Computed values

Experiment gives ZnTe (F-43m) a volume of 28.22 Å³/atom (diffraction). When rock-salt zinc telluride is calculated with LDA, the average volume per atom is 22.5 Å³ per atom. When HfSi2GeO8 [P-1] is calculated with r2SCAN, the average volume per atom is 9.2 Å³ per atom. When GeSi₂ [Imm2] (under 1 GPa pressure) is calculated with PET-OMAD-S (machine-learned potential), the average volume per atom is 20.5 Å³ per atom. When Pb₂SnTiO₆ [Pmm2] is calculated with PBEsol, the average volume per atom is 13.1 Å³ per atom. We ran MACE-MPA-0 (machine-learned potential) on Zn₇S₂Se₅ [R3m] and found that its average volume per atom is 22.7 Å³ per atom. When K2FeCoSe4 [C2] is calculated with MACE-MPA-0 (machine-learned potential), the average volume per atom is 26.9 Å³ per atom. When ordered W₀.₅Mo₀.₅O₃ [Pm] is calculated with rVV10, the average volume per atom is 12.9 Å³ per atom. We ran PBE on Pb₂BiTaO₆ [P4/mmm] and found that its average volume per atom is 15.7 Å³ per atom. In experiments on LiTaO3 (R3c), the volume is 10.57 Å³/atom (293 K, diffraction). When paraelectric lithium tantalate is calculated with SevenNet-0+D3(BJ) (machine-learned potential), the average volume per atom is 10.7 Å³ per atom. We ran PBE on Hf₃Si₃N₈ [Pm] and found that its average volume per atom is 13.5 Å³ per atom. When ordered Sr₀.₅Ba₀.₅TiO₃ [P4/mmm] is calculated with PBE, the average volume per atom is 12.7 Å³ per atom. Experimentally, PbHfO3 (Pbam) has a volume of 13.97 Å³/atom (diffraction). When cubic perovskite lead hafnate is calculated with PBE, the average volume per atom is 14.1 Å³ per atom.